Computed values

Formula & Space group & Case & Method & Remark & Result & measured \\
\hline
rhombohedral KBe2BO3F2 & #155 & at 5 GPa & DFT-PBEsol & - & volume per atom 10 Å³ per atom & KBe2BO3F2 (R32) at ambient pressure: volume = 11.78 Å³/atom (diffraction) \\
MoSSe & - & sheet, +1.5% biaxial strain in its plane & DFT-PBEsol & - & strain energy per atom 6.002 meV per atom; mean in-plane stress (σxx + σyy)/2 (negative in compression) 2.234 N/m & - \\
cubic AuAgPb2 & #225 & - & DFT-PBEsol & without LO-TO splitting & highest Γ-point phonon frequency 74 cm-1 & - \\
AlNO4 & P63mc & - & DFT-PBE & - & volume per atom 15 Å³ per atom & - \\
orthorhombic GaBPSb & #25 & - & DFT-PBEsol & - & volume per atom 19 Å³ per atom & - \\
hexagonal Co4TiGe & #187 & - & DFT-PBEsol & - & ΔHf -0.2 eV atom⁻¹ & - \\
ordered BaSn0.5Ge0.5Te2 & - & sheet & HSE06@PBE & - & calculated band gap 0.7 eV & - \\
hexagonal Ti3Nb2Al3 & #193 & -0.75% biaxial strain in the (10-10) plane & DFT-PBEsol & - & unit cell dimension c 5.127 Å; crystal density 5.062 g cm⁻³; average distance from each atom to its closest neighbor 2.642 Å; shortest Ti nearest-neighbour distance 2.662 Å; longest Ti–X distance (X = first-shell neighbor) 3.315 Å; perpendicular strain ε⊥ along the (10-10) normal 0.819 % & - \\
cubic Pd3HgC & #221 & - & MACE-MPA-0 (machine-learned potential) & - & bulk modulus K 134 GPa & - \\
monoclinic TaNbO5 & #6 & +2.4% biaxial strain in the (001) plane, other dimensions held & PET-OMAD-S (machine-learned potential) & without LO-TO splitting & highest Γ-point phonon frequency 754 cm-1 & - \\
PbCaTiSnO6 & I-4 & - & SevenNet-0 (machine-learned potential) & - & ΔHf -2.3 eV atom⁻¹ & - \\
Pb2CaCl6 & I4/mmm & - & DFT-PBE & - & lowest optical phonon frequency at Γ (imaginary shown as negative) -49.80 cm-1 & - \\
trigonal GaCuS2 & #156 & - & PET-OMAD-S (machine-learned potential) & - & lowest optical phonon frequency at Γ (imaginary shown as negative) 50.29 cm-1 & - \\
Mn2PtNi5 & P4/mmm & - & PET-OMat-S (machine-learned potential) & - & bulk modulus K 167 GPa & - \\
tetragonal TiZr2SiO8 & #82 & - & DFT-PBEsol & - & effective mass of electrons 2.23 m0 & - \\
monoclinic MgGa2S2Se2 & #5 & - & DFT-PBEsol & - & volume per atom 23 Å³ per atom & - \\